Computed values

[PET-OMat-S (machine-learned potential)] Sr2HfS4 [#55]: V/N = 25.2 Å3/atom
[DFT-PBEsol] ZnSiBi2 [#122]: density of states within about 0.2 eV of the Fermi energy = 0.053 states/eV per atom
[DFT-r2SCAN] Co2PtNiAlSi [#24], -0.5% (100) biaxial strain: wavenumber of the lowest-lying optical phonon at the Brillouin zone centre (negative if imaginary) = 94.39 cm^-1
[DFT-r2SCAN] Ag2HgSiSe3Te [Cm], +1.5% biaxial strain in the (001) plane: longest Se bond length in the first coordination shell = 2.804 angstrom, (001) out-of-plane strain = -2.074 %
[DFT-PBEsol] MgHg2ZnTe4 [#160]: elastic constant C44 = 12.06 GPa, ν_VRH = 0.344, vL (polycrystal) = 3.083 km/s, transverse wave speed cT in a polycrystalline solid = 1.502 km/s, Debye temperature from elastic wave velocities = 157.4 K
[r2SCAN+rVV10] In4SbPBi2 [#82], +3% equibiaxial strain in (001), other strain components zero: total energy per atom referenced to zero strain = 17.86 meV per atom, mean biaxial stress (tension positive) = 2.659 GPa
[DFT-r2SCAN] Ca2PdIn [P4/mmm] (remark: doubtful): average Fermi velocity = 7.410 10⁵ m/s
[DFT-r2SCAN] TiSnPtS6 [#156]: computed E_gap = 0.46 eV
[DFT-r2SCAN] VRuAs [F-43m]: G_VRH = 62.68 GPa, VRH Young's modulus = 170.1 GPa, elastic constant C11 = 264.9 GPa, elastic constant C12 = 165.0 GPa, elastic constant C44 = 72.93 GPa
[DFT-r2SCAN] MgCdGe2P3As [#1], under uniaxial strain of +1.5% in the [010] direction (remark: without LO-TO splitting): ω_max(Γ) = 376 cm^-1
[PET-OMat-S (machine-learned potential)] La2ScCu [P4mm]: elastic constant C44 = 24.76 GPa, ν_VRH = 0.266, vL (polycrystal) = 3.316 km/s, transverse wave speed cT in a polycrystalline solid = 1.873 km/s, Debye temperature from elastic wave velocities = 207.6 K
[DFT-HSE06] Na3Sr3AsSb2 [#189]: computed Eg^dir = 1.607 eV
[AM05] PtPdAl2 [Fm-3m] (remark: without LO-TO splitting): ω_max(Γ) = 298 cm^-1
[DFT-HSE06] TaNi3 [#59]: wavenumber of the lowest-lying optical phonon at the Brillouin zone centre (negative if imaginary) = 106.9 cm^-1
[MACE-MPA-0 (machine-learned potential)] Y2ZrN3 [C2/m]: highest Γ-point phonon frequency of the simulation cell = 530.9 cm^-1
[DFT-PBEsol] Cd2TiSe2S2 [#42]: wavenumber of the lowest-lying optical phonon at the Brillouin zone centre (negative if imaginary) = 40.42 cm^-1
[DFT-r2SCAN] NiSi2 (nickel disilicide) [#225], under uniaxial strain of +3% in the [110] direction: V/N = 13.1 Å3/atom [measured: unstrained NiSi2 (Fm-3m): volume 13.17 Å³/atom (diffraction)]
[DFT-PBEsol] TiAu2Cu [#123] (remark: without LO-TO splitting): ω_max(Γ) = 208 cm^-1
[DFT-PBEsol] TaSi4C5 [#156]: wavenumber of the lowest-lying optical phonon at the Brillouin zone centre (negative if imaginary) = 57.79 cm^-1
[PET-OMAD-S (machine-learned potential)] Ba2AuAs [#166]: Debye temperature from elastic wave velocities = 136.7 K
[DFT-HSE06] Sc2ZnIn [#123]: ΔHf = -0.47 eV per atom
[BEEF-vdW] trirutile-type MgBi2O6 (remark: without LO-TO splitting): ω_max(Γ) = 604 cm^-1
[optPBE-vdW] Hf2W3Mn [#166]: wavenumber of the lowest-lying optical phonon at the Brillouin zone centre (negative if imaginary) = 107.7 cm^-1
[vdW-DF-C09] MnWB4 [#71]: density of states within about 0.4 eV of the Fermi energy = 0.498 states/eV per atom, spin polarization near EF = 13.28 %, maximum local spin moment = 2.741 μB